DFT results

formula; symmetry; theory; atomic volume [Å³/atom]; observed
C4H14CuK2N6O8; P21/c, No. 14; r2SCAN+rVV10; 9.5; volume = 10.15 Å³/atom (diffraction)
gallium chromium hafnium selenide (GaCr3HfSe8); R3m, No. 160; r²SCAN; 22.6; -
sodium uranium fluoride (Na3UF7); Cm, No. 8; r2SCAN+U; 15.2; -
Mg-Pd-Ga compound Mg2Pd3Ga9; C2/c, No. 15; r²SCAN; 16.9; -
sodium lithium neptunium bromide (NaLiNpBr6); P-31c, No. 163; r2SCAN+rVV10; 29.9; -
PdCr2S4; Fd-3m; r²SCAN; 17.7; -
hafnium zirconium niobium nitride (Hf3Zr3NbN8); R-3m, No. 166; r²SCAN; 12.2; -
Mg4N2S; Cmcm; r²SCAN; 13.2; -
potassium thallium osmium chloride (KTlOsCl6); C2, No. 5; r2SCAN+rVV10; 28.7; -
BaZnSbH; P4/nmm, No. 129; r²SCAN; 24.0; -
Fe-Ni-Pt compound FeNi3Pt; P-1, No. 2; r²SCAN; 11.9; -
Ca-Mg compound Ca4Mg; I4/m, No. 87; r²SCAN; 38.7; -
calcium cobalt boride (CaCo4B); P6/mmm, No. 191; r²SCAN; 12.6; -
C16H14Cl2O2; P-1, No. 2; r2SCAN+rVV10; 10.1; -
ZrPt; Pm-3m; r²SCAN; 18.7; volume = 18.13 Å³/atom (diffraction)
La-Ni-Rh compound La2NiRh2; Cmce, No. 64; r²SCAN; 20.6; -